1. VTa4Ca4CsO16 (P21/c): r²SCAN magnetic moment 0.0 μ_B/atom
2. Mn6Fe16Ge7 (manganese iron germanide) (Fm-3m): r²SCAN (remark: the magnetic order is undecided) magnetic moment 0.3 μ_B/atom
3. Zn3GaN3 (zinc gallium nitride) (R3m): r²SCAN magnetic moment 0.0 μ_B/atom
4. triple perovskite Nb2NiBa3O9: r²SCAN magnetic moment 0.0 μ_B/atom [expt.: saturation moment per atom = 0.1467 μB (polycrystal, in a saturating field, 1.4 K, high-field DC magnetization)]